First-principles data

W2Si in P-3m1 was studied in SevenNet-0 (machine-learned potential), where its mean atomic volume equals 15.3 Å³/atom.
MoZr₂HfN₄ in P3m1, trigonal was studied in LDA, where its mean atomic volume equals 10.9 Å³/atom.
Within HSE06, AlLa in Pm-3m is found to have a mean atomic volume of 27.5 Å³/atom.
HfMgN₂ in Pnma, orthorhombic was studied in PBEsol, where its mean atomic volume equals 12.9 Å³/atom.
Within PET-MAD-S 1.6+D3(BJ) (machine-learned potential), InBiZnS₄ in Imma, orthorhombic is found to have a mean atomic volume of 22.9 Å³/atom.
Within r2SCAN, AlAgPdHf in F4̄3m, cubic is found to have a mean atomic volume of 16.9 Å³/atom.
Within rev-vdW-DF2, InLuC₃N₆ in R3c, rhombohedral is found to have a mean atomic volume of 14.9 Å³/atom.
Cu4Al3 in Immm was studied in r2SCAN, where its mean atomic volume equals 12.8 Å³/atom.
La2Ag2SiAl in P3m1 was studied in PET-OMat-S (machine-learned potential), where its mean atomic volume equals 24.7 Å³/atom.
Al₂InAs₃ in Imm2, orthorhombic (at p = 2 GPa) was studied in PBEsol, where its mean atomic volume equals 23.8 Å³/atom.
Within rVV10, alpha-O in C2/m is found to have a mean atomic volume of 17.3 Å³/atom.
Within r2SCAN+rVV10, CaCo2SiSb in I4mm is found to have a mean atomic volume of 16.8 Å³/atom.
Ga₄PAs₃ in R3m, rhombohedral was studied in PBEsol, where its mean atomic volume equals 22.0 Å³/atom.
Within r2SCAN, h-ScN in P63/mmc is found to have a mean atomic volume of 13.5 Å³/atom. As measured, ScN (Fm-3m) has a volume of 11.39 Å³/atom (diffraction).
Pt₂GeO₆ in C2/m, monoclinic was studied in rVV10, where its mean atomic volume equals 12.0 Å³/atom.
blue gold (In₂Au) (-0.5% (110) biaxial strain) was studied in r2SCAN-L, where its mean atomic volume equals 24.6 Å³/atom. As measured, unstrained In2Au (Fm-3m) has a volume of 22.91 Å³/atom (diffraction).